Simulation summary

When Mg2GaPN4 (space group Pmn2_1, orthorhombic) is calculated with HSE06, the theoretical E_g (direct) is 4.09 eV and the theoretical E_g (with SOC) is 4.09 eV.
When NiSc3AlS7 (space group P63) is calculated with HSE06, the theoretical E_g (direct) is 2.84 eV.
We ran HSE06 on Sr4HfO6 (space group R-3c, rhombohedral) and found that its theoretical E_g (direct) is 5.37 eV and its theoretical E_g (with SOC) is 5.31 eV.
We ran HSE06 on Si2Se (space group Imma, orthorhombic) and found that its theoretical E_g (direct) is 0.86 eV.
We ran HSE06 on kotoite (Mg3(BO3)2) and found that its theoretical E_g (direct) is 7.69 eV.
We ran HSE06 on PtThSe2 (space group P3m1, trigonal) and found that its theoretical E_g (direct) is 0.20 eV and its theoretical E_g (with SOC) is 0.18 eV.
We ran HSE06+D3 on chalcopyrite AgAlSe2 (space group I-42d, tetragonal) and found that its theoretical E_g (direct) is 2.44 eV, its theoretical E_g (with SOC) is 2.40 eV, its mass density is 5.14 g/cm3 and its E_compound − E_competing phases is -33 meV atom⁻¹. Experimentally, it has a band gap of 2.55 eV, a band gap of 2.55 eV (chalcopyrite) and a density of 5.07 g/cm³ (chalcopyrite, X-ray).
We ran HSE06 on half-Heusler ScPdSb (space group F-43m, cubic) and found that its theoretical E_g (direct) is 1.42 eV.
We ran HSE06 on fluorite-type SrCl2 and found that its theoretical E_g (direct) is 6.82 eV. Measurements on it find a band gap of 7.5 eV.
When MgGa2SnN4 (space group I-4, tetragonal) is calculated with HSE06, the theoretical E_g (direct) is 2.39 eV.
When orthorhombic Cd2SnO4 is calculated with HSE06, the theoretical E_g (direct) is 2.09 eV.
We ran HSE06 on Ca(PF6)2 (space group P-4m2, tetragonal) and found that its theoretical E_g (direct) is 10.37 eV.